Simulation summary

zircon-type LuVO4 in I41/amd by HSE06 -> a 7.051 Å, lattice parameter c 6.223 Å, volumetric mass density 6.223 g/cc, mean distance to the closest neighbouring atom 1.793 Å [measured: a = 7.026, c = 6.231 Å (zircon), density 6.266 g/cm³ (zircon-type, single crystal, 296 K, X-ray density, single-crystal X-ray diffraction)]
Ag1 Co2 Ni5 in P2, (001)-plane biaxial strain: +1.5% by r2SCAN -> mean atomic volume 11.7 Å^3/atom
MoCu5 in P-62m by MS-B86bl (remark: doubtful: it includes the strain energy of another functional's geometry) -> enthalpy of formation 0.22 eV/atom
Au2 In6 Pd1 in C2/m, C2/m-type ordering by PBEsol -> computed electronic band gap 0.00 eV
O4 W1 Zn1 in P1 by PBEsol -> mean atomic volume 11.5 Å^3/atom [measured: O4 W1 Zn1 (P2/c): volume 11.07 Å³/atom (293 K, diffraction)]
KAu2AsO4 in I222 by PBEsol -> lowest optical-branch frequency at the BZ center (negative for an imaginary mode) 44.92 cm-1
Na1 S2 Sb1 in C2/m, (001)-plane biaxial strain: -1.5% by PET-OMAD-S (machine-learned potential) -> mean atomic volume 22.1 Å^3/atom [measured: unstrained Na1 S2 Sb1 (P-1): volume 23.95 Å³/atom (diffraction)]
A15 Zr3Au in Pm-3n, (111)-plane biaxial strain: +1.5% by EAM (force field) -> energy difference ΔE with respect to the unstrained lattice 0.151 meV per atom, average in-plane stress (tensile positive) 0.036 GPa
Ba2 O4 Ta1 in I4/mmm, +1.6% uniaxial deformation along [001] by HSE06 -> computed electronic band gap 0.00 eV
As4 Ir1 Rh3 Ti4 in P-43m by rSCAN (remark: doubtful: it includes the strain energy of another functional's geometry) -> enthalpy of formation -0.99 eV/atom
Cr5 V1 in Cmmm by PBEsol -> mean atomic volume 11.4 Å^3/atom
Cr2 V5 Zr1 in I4/mmm by PBEsol -> lowest optical-branch frequency at the BZ center (negative for an imaginary mode) 140.1 cm-1
C4 Nb1 Sc1 Zr2 in P-1 by MS1 (remark: doubtful: it includes the strain energy of another functional's geometry) -> energy relative to the P2/m ordering -5.100 meV per atom
Pd1 Ta1 Te4 in Cm, (100)-plane biaxial strain: -1% by rev-vdW-DF2 -> N(E) within ~0.2 eV of EF 0.563 states/eV per atom, energy difference ΔE with respect to the unstrained lattice 1.703 meV per atom, average in-plane stress (tensile positive) -1.022 GPa
BaCaAl4O8 in Pm, -0.75% biaxial strain in the (100) plane by HSE12 -> absorption edge at α = 10 μm⁻¹ 7.462 eV, reflectivity at 589 nm 7.082 %, real refractive index (589 nm) 1.725, imaginary refractive index (589 nm) 0.000, real refractive index (193 nm) 1.934, imaginary refractive index (193 nm) 0.000
Hf3 Ni4 V1 in P4/mmm by MACE-MPA-0 (machine-learned potential) -> shear modulus (VRH average) 38.03 GPa, isotropic Young's modulus in the Voigt–Reuss–Hill (VRH) scheme 104.7 GPa, elastic tensor component C11 175.6 GPa, elastic tensor component C12 122.4 GPa, elastic tensor component C13 125.1 GPa, elastic tensor component C33 179.2 GPa
ordered Sn0.25Si0.75O2 in C2, (001)-plane biaxial strain: +4.5% by MACE-MPA-0+D3(BJ) (machine-learned potential) -> average in-plane stress (tensile positive) 0.900 GPa
C16H12N8Se2 in P-1, under 4.5 GPa pressure by SCAN0 -> computed direct band gap 3.527 eV
Ba1 Mn1 O8 Sb2 in C2/m, same cell size and shape as BaMnAs2O8 by HSE06 -> maximum spin magnetic moment on a single atom 2.895 μ_B
Au1 Cu1 In2 Pd6 in P-1, (001)-plane biaxial strain: +1.6% by PBEsol -> N(E) within ~0.4 eV of EF 0.447 states/eV per atom, energy difference ΔE with respect to the unstrained lattice 6.753 meV per atom, average in-plane stress (tensile positive) 4.142 GPa
K2Ti4O9 in C2/m by DD-r²SCANH -> computed direct band gap 6.053 eV [measured: band gap 3.54 eV (optical absorption edge)]
Pd1 Pt1 Ti10 in C2/m by r²SCAN+SOC -> computed electronic band gap 0.00 eV
Ba2 Ni3 Pt1 in R-3m, +1% uniaxial deformation along [0001] by PBEsol -> mean atomic volume 18.0 Å^3/atom
Al3 Hf2 Ru1 in P6_3/mmc by PBEsol -> N(E) within ~0.4 eV of EF 0.756 states/eV per atom, shear modulus (VRH average) 93.30 GPa, isotropic Young's modulus in the Voigt–Reuss–Hill (VRH) scheme 232.6 GPa, elastic tensor component C11 257.7 GPa, elastic tensor component C12 97.49 GPa, elastic tensor component C13 95.05 GPa